Calculated properties

According to MACE-MPA-0 (machine-learned potential), Hg5S3Se2 in R-3m has a formation energy of 0.0 eV/atom. According to PBEsol, TlCl in F-43m has a mean electron effective mass of 0.69 m_e. Experimentally, TlCl (Pm-3m) has an electron mass of 0.56 m_e (polaron mass, cyclotron resonance). At the rVV10 level, PdCdSb3 in I4mm shows a theoretical band gap of 0.0 eV. According to PBE+D3(BJ), monoclinic ordered WSe₁.₇₅Te₀.₂₅ in Cm ((100) plane strained biaxially by +1.2%) has a hole mass (harmonic mean over directions) of 0.827 m_e, an energy relative to the unstrained cell of 3.854 meV/atom and a mean in-plane stress, positive in tension of 2.531 GPa. At the PBEsol level, monoclinic TlCu₇O₄ in C2/m shows a bulk modulus of 87 GPa. At the PBE level, rhombohedral ordered CdSe₀.₂Te₀.₈ in R3m shows a lowest optical phonon at the zone centre (negative if imaginary) of 19.70 cm⁻¹. At the PBE level, MoW4Ge3Si7 in Cm (remark: doubtful: it includes the strain energy of another functional's geometry) shows a formation energy of -0.2 eV/atom. According to r2SCAN, orthorhombic osmium diphosphide in Pnnm (keeping the OsAs₂ lattice) has a theoretical band gap of 0.7 eV. As measured, unstrained OsP2 (Pnnm) has a band gap of 1.13 eV (powder, 298 K, diffuse reflectance).